DFT results

ordered Mg₀.₂₅Zn₀.₇₅Te in I4̄2m, #121
functional: hybrid DFT (HSE06)
computed direct band gap: 2.46 eV
measured: Mg0.25Zn0.75Te (alloy, F-43m): band gap = 2.4 eV (UV-vis-NIR transmittance)

LiWSbO₆ in Pna2₁, #33
functional: hybrid DFT (HSE06)
computed direct band gap: 4.17 eV

Pb₃TiO₅ in Pnma, #62
functional: hybrid DFT (HSE06)
computed direct band gap: 2.98 eV

ordered Mg₀.₅Cd₀.₅SnAs₂ in I4̄, #82
functional: hybrid DFT (HSE06)
computed direct band gap: 0.84 eV
computed energy gap including spin-orbit interaction: 0.75 eV